HSE12s predicts that rhombohedral antimony in R-3m (-3% biaxial strain in the (10-10) plane) has a computed bandgap energy of 0.0 eV. As measured, unstrained Sb (amorphous) has a band gap of 0.1 eV. HSE06 hybrid DFT gives CsSbSTe in R3m (remark: without LO-TO splitting) a maximum zone-center phonon frequency (no LO-TO splitting) of 212 cm⁻¹. GFN1-xTB (tight binding) gives 2H-niobium disulfide (+2.25% shear strain between [1-100] and [0001]) (remark: doubtful: it relaxed to a cell whose proportions differ from the given one's by over 8%; without LO-TO splitting) a maximum zone-center phonon frequency (no LO-TO splitting) of 353 cm⁻¹. In experiments on unstrained NbS2 (3-layer polytype, R3m), the highest zone-centre phonon is 450 cm⁻¹ (Raman spectroscopy). HSE03 predicts that the Ca-Cu-In compound CaCu4In in F-43m (-1.5% uniaxial strain along [001]) (remark: without LO-TO splitting) has a maximum zone-center phonon frequency (no LO-TO splitting) of 235 cm⁻¹.